Simulation summary

According to GGA-PBEsol, VOCl (#59) has an energy of formation of -1.87 eV per atom. As measured, VOCl (Pmmn) has a formation enthalpy of -144 kcal/mol (298 K).
According to AM05, C15 ScIr2 (#227) has an energy of formation of -0.70 eV per atom. Experimentally, it has a formation enthalpy of -198.9 kJ/mol (powder, direct synthesis calorimetry).
According to PBE0, Cu4O3 (I41/amd) has an energy of formation of -0.63 eV per atom.
According to PBE0, rock-salt YS (Fm-3m) has an energy of formation of -2.16 eV per atom.
At the revPBE+D3 level, calcite CaCO3 shows an energy of formation of -2.27 eV per atom. Experiment gives CaCO3 (R-3c) a formation enthalpy of -1207 kJ/mol, or -2.502 eV/atom (trigonal).
According to PET-OMat (a learned potential that was trained on PBE), at its own relaxed structure and not DFT's, B20 CoSi (#198) has an energy of formation of -0.61 eV per atom. When it is measured, the formation enthalpy is -24 kcal/mol (FeSi type).
At the GGA-PBE level, NaCl-type SrS shows an energy of formation of -2.17 eV per atom. In experiments on SrS (Fm-3m), the formation enthalpy is -469 kJ/mol (293 K).
According to PBE+U, cubic Co3O4 has an energy of formation of -1.32 eV per atom. When Co3O4 (Fd-3m) is measured, the formation enthalpy is -210 kcal/mol, or -1.3 eV/atom (spinel, 298 K).